DFT results

formula & symmetry & system & measured & method & remark & result \\
\hline
Sn$_{2}$Al$_{3}$RhY$_{3}$ & P-62m & (10-10) facet, slab thickness = 12.4 Å & - & r²SCAN+SOC & doubtful: it includes the strain energy of another functional's geometry & surface energy 1.07 J/m² \\
Sn$_{2}$ZnNiPt$_{2}$La$_{3}$ & Amm2 & (010) facet, slab thickness = 19.4 Å & - & r²SCAN+rVV10 & - & surface energy 1.24 J/m² \\
BiIn$_{4}$Ag$_{2}$SbTe$_{4}$ & C222 & - & - & PET-OMat-S (machine-learned potential) & - & transverse speed of sound in a polycrystal 1.535 km/s; elastic Debye temperature 154.8 K \\
Al$_{2}$Ga$_{2}$P$_{3}$As & P3m1 & (11-20) facet, slab thickness = 3.9 Å & - & r²SCAN+D4 & - & calculated smallest direct gap 2.453 eV \\
ScHfIrCo & F-43m & (110) surface, 4.5 Å film & - & hybrid DFT (HSE06) & - & magnetic moment 0.18 μB per atom \\
Sc2S3 & P-3m1 & - & - & GLLB-SC & - & electron effective mass 0.70 electron masses \\
Si3CGe2 & C2221 & neutral C-on-Si antisite (next to 1 C), 24-atom cell & - & hybrid DFT (HSE06) & - & calculated widest gap near the Fermi level 0.852 eV; calculated gap between filled and empty levels 0.852 eV \\
ScGeBiTe4 & R3m & sheet, 1 layer & - & r²SCAN+rVV10 & doubtful & ionization energy 6.02 eV \\
Ga$_{2}$Mg$_{6}$N & Fm-3m & (111) facet, slab thickness = 5.0 Å & - & MS-PBEl & - & calculated band gap 0.00 eV \\
Ga$_{4}$Zn$_{3}$PdBa$_{2}$ & P-4m2 & neutral missing Ga atom (v$_{\mathrm{Ga}}$) (site 2 of 3), 30-atom supercell & - & DFT (r2SCAN) & - & mean outward shift of the defect site's first shell of neighbours 0.056 Å; largest shift of a host atom 0.278 Å \\
ReWMo$_{3}$S$_{9}$Te & Cm & - & - & MACE-MPA-0 (machine-learned potential) & doubtful: it includes the strain energy of another functional's geometry & energy of mixing from Mo4ReS9Te and W4ReS9Te in the Cm structure -1.837 meV/atom \\
anticotunnite dilithium oxide & - & O-site As (As$_{\mathrm{O}}$), 1 out of 16 & - & PBEsol+D3(BJ) & - & net spin moment of the cell 1 μB; largest spin moment on one atom 0.257 μB \\
InRhIrTi & I-4m2 & In-site Mg (Mg$_{\mathrm{In}}$), 1 out of 8 & - & SCAN+rVV10 & - & density of states within about 0.4 eV of the Fermi level 0.287 states/eV per atom \\
InTlK$_{4}$Cl$_{6}$ & C2/m & - & - & DFT (PBEsol) & - & formation energy -1.62 eV per atom \\
Sr$_{5}$Se$_{4}$Te & I4/m & Se-site S (S$_{\mathrm{Se}}$), 1 out of 16 & - & PET-OMat-S (machine-learned potential) & - & substitution energy -0.08 eV \\
AlCr$_{3}$FeMgO$_{8}$ & R3m & - & - & hybrid DFT (HSE06) & not the ground state & largest spin moment on one atom 3.662 μB \\
Ga$_{4}$Pd$_{3}$IrCa$_{2}$ & C222 & Ga-site Cd (Cd$_{\mathrm{Ga}}$) (site 1 of 3), 1 out of 12 & - & DFT (r2SCAN) & - & substitution energy 0.60 eV \\
IrBi2 & C2/m & - & - & DFT (PBEsol) & - & lattice constant a 12.92 Å; lattice constant b 4.104 Å; lattice constant c 5.865 Å; density 13.41 g/cm³; mean distance to the nearest neighbour 2.771 Å; β of the conventional cell 103.6 ° \\
Mg3N2 & Ia-3 & Ni substituting for Mg, 1 in 24 & undoped Mg3N2 (Ia-3): band gap = 2.8 eV & HSEsol & - & calculated widest gap near the Fermi level 2.336 eV; calculated gap between filled and empty levels 2.336 eV; net spin moment of the cell 2 μB; largest spin moment on one atom 1.581 μB \\
Mo$_{2}$WTa & P4/mmm & - & - & v2-sregTM & - & calculated band gap 0.00 eV \\
FePd2SeS & Ima2 & - & - & r²SCAN-L & doubtful: it includes the strain energy of another functional's geometry & energy of mixing from FePd2Se2 and FePd2S2 in the Ibam structure 5.703 meV/atom \\
MgZn3SeTe3 & Cm & neutral Te-on-Se antisite, 32-atom cell, from the pure elements & - & AM05 & doubtful: it includes the strain energy of another functional's geometry & formation energy 0.78 eV \\
Al$_{2}$Ti$_{2}$Hf & P4/mbm & - & - & MACE-MPA-0 (machine-learned potential) & - & shear modulus (Hill average) 79.69 GPa; Young's modulus (Hill average) 201.2 GPa; elastic constant C11 252.4 GPa; elastic constant C12 96.60 GPa; elastic constant C13 100.0 GPa; elastic constant C33 184.9 GPa \\
Cu$_{2}$CaS$_{2}$ & P-3m1 & S-site Se (Se$_{\mathrm{S}}$), 1 out of 18 & - & hybrid DFT (HSE06) & - & calculated widest gap near the Fermi level 2.398 eV; calculated gap between filled and empty levels 2.398 eV \\
full-Heusler SnRu$_{2}$Mn & - & (110) facet, slab thickness = 4.3 Å & - & SevenNet-0 (machine-learned potential) & not the ground state & surface energy 1.66 J/m² \\
ZnTe & P6422 & - & ZnTe (cubic, F-43m): band gap = 2.28 eV (300 K, direct) & MS0 & - & calculated widest gap near the Fermi level 0.691 eV; calculated gap between filled and empty levels 0.691 eV \\
Cu2ZnSiO4 & C2/m & - & - & r²SCAN+rVV10 & - & calculated smallest direct gap 1.864 eV \\
In$_{6}$Zr$_{5}$Mg & P-1 & Zr-site Sc (Sc$_{\mathrm{Zr}}$) (next to 8 In, 1 Mg and 3 Zr), 1 out of 10 & - & DFT (r2SCAN) & - & density of states within about 0.4 eV of the Fermi level 0.550 states/eV per atom \\
AlAgZr & P6$_{3}$/mmc & - & - & EAM (force field) & doubtful: it relaxed to a cell whose proportions differ from the given one's by over 8% & shear modulus (Hill average) 27.80 GPa; Young's modulus (Hill average) 76.47 GPa; elastic constant C11 152.0 GPa; elastic constant C12 83.64 GPa; elastic constant C13 68.63 GPa; elastic constant C33 175.7 GPa \\
WVNbTaTe$_{8}$ & Cm & - & - & r²SCAN+rVV10 & - & mean distance from Nb to its 6 nearest neighbours 2.786 Å; mean distance from V to its 6 nearest neighbours 2.735 Å \\
TaLi$_{6}$KO$_{6}$ & R-3m & neutral missing Ta atom (v$_{\mathrm{Ta}}$), 56-atom supercell & - & r²SCANh & - & calculated widest gap near the Fermi level 3.503 eV; calculated gap between filled and empty levels 1.263 eV; net spin moment of the cell 5 μB; largest spin moment on one atom 0.643 μB \\
NbTaN$_{2}$ & P-3m1 & neutral missing Nb atom (v$_{\mathrm{Nb}}$), 36-atom cell, μ$_{i}$ = μ$_{i}$(pure element) & - & MACE-MPA-0 (machine-learned potential) & - & formation energy 1.54 eV \\